First-principles data

revTPSS predicts that Na2Mg(CO3)2 [R-3, No. 148] has a bulk modulus of 66 GPa. In experiments on it, the bulk modulus is 71.1 GPa (single crystal, synchrotron single-crystal XRD in a diamond-anvil cell to 13.7 GPa).
DFT-PBEsol gives B1 NbC a bulk modulus of 322 GPa. In experiments on it, the bulk modulus is 320 GPa (298 K, isothermal).
BEEF-vdW predicts that Cr2GaC [P63/mmc, No. 194] has a bulk modulus of 155 GPa. As measured, it has a bulk modulus of 188 GPa (powder, synchrotron XRD in a diamond anvil cell to 50 GPa).
r²SCAN+D3 gives chalcopyrite AgGaS2 [I-42d] a bulk modulus of 72 GPa. Experiment gives it a bulk modulus of 60 GPa (isothermal, static compression).
r²SCANh gives B1 CrN a bulk modulus of 276 GPa. In experiments on CrN (Fm-3m), the bulk modulus is 257 GPa (powder, 300 K, synchrotron X-ray diffraction in a large-volume press).
RPBE predicts that o-Fe7C3 [Pnma, No. 62] has a bulk modulus of 221 GPa. Experiment gives Fe7C3 (phase not stated) a bulk modulus of 186 GPa (300 K, ferromagnetic, from 0-7 GPa compression fit, powder X-ray diffraction).
revTPSS gives rock-salt VN [Fm-3m, No. 225] a bulk modulus of 293 GPa. Experiment gives VN (Fm-3m) a bulk modulus of 267.7 GPa (film, from elastic constants measured by line-focus acoustic microscopy).
r²SCAN0 gives zircon-type HoVO4 a bulk modulus of 155 GPa. Experiment gives it a bulk modulus of 143 GPa (powder, high-pressure X-ray diffraction in argon).
RPBE gives pyrochlore Y2Ti2O7 a bulk modulus of 173 GPa. When Y2Ti2O7 (Fd-3m) is measured, the bulk modulus is 170.7 GPa (single crystal, resonant ultrasound spectroscopy).
PBEsol, Reuss's bound at 300 K, on the crystal relaxed again in that predicts that C15 ZrFe2 [Fd-3m] has a bulk modulus of 162 GPa. Experimentally, it has a bulk modulus of 148.2 GPa.
PET-OMat, Reuss's bound at 300 K, on a structure that the potential relaxed and DFT didn't gives B1 LiCl a bulk modulus of 26 GPa. Measurements on LiCl (Fm-3m) find a bulk modulus of 28.73 GPa (rock salt, 300 K, adiabatic, ultrasonic pulse).
optB86b-vdW, Reuss's bound, as under hydrostatic pressure predicts that Ca2CuO3 [Immm, No. 71] has a bulk modulus of 115 GPa.
revPBE gives cubic NiS2 a bulk modulus of 84 GPa. In the lab, it shows a bulk modulus of 109 GPa (vaesite, linear P-V fit to 4 GPa, static compression).
LAK predicts that hexagonal NiS has a bulk modulus of 97 GPa. Experimentally, NiS (P63/mmc) has a bulk modulus of 156 GPa (NiAs type, diamond-anvil powder XRD).
BEEF-vdW gives Pb [Fm-3m] a bulk modulus of 36 GPa. Experimentally, it has a bulk modulus of 46 GPa (fcc).
rVV10 predicts that ferroelectric NaNO2 has a bulk modulus of 32 GPa. When it is measured, the bulk modulus is 21.9 GPa (single crystal, X-ray diffraction in a diamond anvil cell).